Calculations on L10 NiFe (P4/mmm) (+1.5% uniaxial strain along [100]) with DFT (LDA) yield a net magnetization of 1.50 μB/atom. Measurements on unstrained Fe0.5Ni0.5 (alloy, Fm-3m) find a saturation moment per atom of 1.69 μB (experimental value quoted from Swartzendruber et al.). Calculations on VSnS4 (P2/m) (+0.8% uniaxial strain along [001]) with DFT (LDA) yield a net magnetization of 0.10 μB/atom. Calculations on rhombohedral MnZnTe2 (R-3m) with DFT-PBE yield a net magnetization of 0.96 μB/atom. With revTPSS, we obtain for orthorhombic MnFe2Ni9 (Cmmm) a net magnetization of 1.25 μB/atom. With DFT-PBEsol, we obtain for rhombohedral Li3Ni3TeO8 (R-3m) (biaxially strained by -1.6% in the (0001) plane) a net magnetization of 0.33 μB/atom. Calculations on T′-Pr2CuO4 (under an applied pressure of 10 GPa) with LAK yield a net magnetization of 0.50 μB/atom. With DFT-PBE, we obtain for trigonal ZrCrN2 (P-3m1) (remark: not the ground state) a net magnetization of 0.59 μB/atom. Calculations on trigonal Li2MnN2 (P-3m1) (uniaxial [1-100] strain of +1.5%, laterally clamped) with DFT-PBEsol yield a net magnetization of 0.60 μB/atom. With DFT-PBE, we obtain for tetragonal RuFe2Ni (P4/mmm) a net magnetization of 1.70 μB/atom. Calculations on Fe4VC2Si (I4/mcm) with DFT-PBE yield a net magnetization of 0.35 μB/atom. Calculations on rutile NiF2 (P42/mnm) (biaxially strained by -2.4% in the (001) plane) with DFT-PBEsol yield a net magnetization of 0.00 μB/atom. Calculations on monoclinic CoNi2Cu (P2/m) (biaxially strained by -1.2% in the (010) plane) with DFT (LDA) yield a net magnetization of 0.70 μB/atom. With PBE+U, we obtain for Sr3Co2O5F2 (I4/mmm) a net magnetization of 0.33 μB/atom. Calculations on trigonal CoAgCu (P3m1) (biaxially strained by -4.5% in the (0001) plane) with DFT-r2SCAN yield a net magnetization of 0.00 μB/atom. With DFT-PBEsol, we obtain for rhombohedral Co2NiCu (R3m) (biaxially strained by +1.6% in the (10-10) plane) a net magnetization of 0.91 μB/atom. With LDA (VWN), we obtain for ScMn6Sn6 (P6/mmm) (spins alternating (10-11) planes) a net magnetization of 0.00 μB/atom. Calculations on monoclinic Mn3Ni2Ga7 (C2/c) with DFT-PBE yield a net magnetization of 0.00 μB/atom. Calculations on V4SSe7 (P3m1) (on the lattice of Nb4SSe7) with PBE+D3(BJ) yield a net magnetization of 0.29 μB/atom. With DFT (LDA), we obtain for cubic MnS2 (Pa-3) (moments aligned ferromagnetically) a net magnetization of 0.33 μB/atom. Calculations on orthorhombic NaBa4CrO6 (Cmcm) with PBE+U yield a net magnetization of 0.25 μB/atom. With DFT-r2SCAN, we obtain for rhombohedral SrFe2P2O8 (R-3) a net magnetization of 0.61 μB/atom. Calculations on trigonal Co3Ni4Cu3 (P3m1) (biaxially strained by +1% in the (0001) plane) with DFT-r2SCAN yield a net magnetization of 0.79 μB/atom. Calculations on MnFe2CoNi8 (C2/m) (+2% uniaxial strain along [100]) with RPBE yield a net magnetization of 1.31 μB/atom. With DFT-r2SCAN, we obtain for orthorhombic Co3SiO5 (Pmn21) a net magnetization of 0.00 μB/atom. Calculations on Fe4Co3Ni (Cmmm) (+1.5% uniaxial strain along [010], other dimensions held) with DFT-PBE yield a net magnetization of 2.13 μB/atom. With TPSS, we obtain for orthorhombic Fe3CoPt4Ni4 (Pmm2) a net magnetization of 1.27 μB/atom. Calculations on tetragonal MnFePt2 (P4/mmm) with DFT-PBEsol (remark: not the ground state) yield a net magnetization of 1.89 μB/atom. Calculations on tetragonal Sr2RuSnO6 (I4/m) with LDA (VWN) yield a net magnetization of 0.20 μB/atom. With PBE+U, we obtain for orthorhombic AgMnZrO4 (Imma) a net magnetization of 0.00 μB/atom. Calculations on CoPt2Ni (R-3m) with DFT-PBEsol (remark: doubtful) yield a net magnetization of 0.76 μB/atom. Calculations on trigonal V2Mo2Se3Te5 (P3m1) with rev-vdW-DF2 yield a net magnetization of 0.14 μB/atom. Calculations on TbTe2 (P4/nmm) with DFT-PBEsol yield a net magnetization of 1.94 μB/atom.